Computed values

ordered AlAs0.25P0.25Sb0.5 (space group Pm, monoclinic) by HSE06 -> computed bandgap energy 1.30 eV
ordered LiTa0.5Nb0.5O3 (space group R3, rhombohedral) by mBJ -> computed bandgap energy 4.39 eV
Co2PtNiSi4 (space group Pm, monoclinic), -3% equibiaxial strain in (001) by PBEsol -> computed bandgap energy 0.00 eV
Pb2SnTiO6 (space group P4mm, tetragonal) by HSE06 -> computed bandgap energy 3.33 eV
ordered MgS0.5Se0.5 (space group R3m, rhombohedral) by HSE06 -> computed bandgap energy 3.75 eV
chalcopyrite CuGaSe2 by HSE06 -> computed bandgap energy 1.31 eV [experiment: band gap 1.68 eV (chalcopyrite, 300 K)]
Ge5Si3 (space group R3m), +3% biaxial strain in the (0001) plane by TPSS (remark: doubtful: the gap is so narrow that the bands may be crossed or inverted) -> computed bandgap energy 0.11 eV
delta2-MoN, shear strain of +6.75% between the [11-20] and [0001] directions by PBEsol -> computed bandgap energy 0.00 eV [experiment: unstrained MoN (hexagonal, ordered, P63mc): band gap 0 eV (a metal, no gap)]
α-CaF2, +0.5% equibiaxial strain in (111) by AM05 -> computed bandgap energy 7.32 eV [experiment: unstrained CaF2 (Fm-3m): band gap 12.0 eV (298 K)]
cubic BaTiO3, -3% equibiaxial strain in (111) by WC -> computed bandgap energy 1.69 eV [experiment: unstrained BaTiO3 (Pm-3m): band gap 3.41 eV (thermal gap from high-temperature equilibrium conductivity (above 600 C), conductivity minimum vs PO2)]
Pb3Zr2TiO9 (space group Amm2), -1.5% biaxial strain in the (100) plane by r2SCAN0 (remark: doubtful: the step to a band edge, which was taken from another method's bands, may not hold here) -> computed bandgap energy 4.95 eV
ordered Ge0.75Si0.25 (space group P-3m1, trigonal), +2% (11-20) biaxial strain, out-of-plane dimension fixed by PBE -> computed bandgap energy 0.00 eV
InGaSe2, sheet, -0.75% biaxial strain in its plane by HSE06 -> computed bandgap energy 2.41 eV
ordered Mg0.5Zn0.5GeO2 (space group Pm, monoclinic) by PBE0@PBE -> computed bandgap energy 3.89 eV
Rb2ZrF6 (space group P-3m1, trigonal) by HSE06@PBE -> computed bandgap energy 9.45 eV
2H-Au, shear strain of +5.4% between the [1-100] and [0001] directions by PBE -> computed bandgap energy 0.00 eV [experiment: unstrained Au (phase not stated): band gap 0 eV (a metal, no gap)]
Sn2GeTe3 (space group P-3m1) by optB88-vdW -> computed bandgap energy 0.22 eV
WMoSe4 (space group P-6m2), -1.2% biaxial strain in the (0001) plane by LDA -> computed bandgap energy 0.76 eV [experiment: Mo0.5W0.5Se2 (monolayer, P63/mmc): optical gap 1.57 eV (monolayer, 300 K, photoluminescence)]
In6Ga2Te7S (space group Amm2), at 2 GPa by HSE06 (remark: doubtful: the step to a band edge, which was taken from another method's bands, may not hold here) -> computed bandgap energy 0.00 eV
InAl7N8 (space group Cm) by mBJ -> computed bandgap energy 3.55 eV
KCuWN2 (space group P-4m2, tetragonal) by HSE03 -> computed bandgap energy 0.00 eV
tetragonal KSbF6 (space group P42/mcm, tetragonal), 10 GPa by HSE06@PBE -> computed bandgap energy 7.83 eV
KSrHfBiO6 (space group F-43m, cubic) by GW (G₀W₀@PBE) -> computed bandgap energy 3.15 eV
1T-SnSSe by HSE03 -> computed bandgap energy 1.27 eV [experiment: SnSSe (alloy, P-3m1): band gap 1.59 eV (nanostructure, diffuse reflectance)]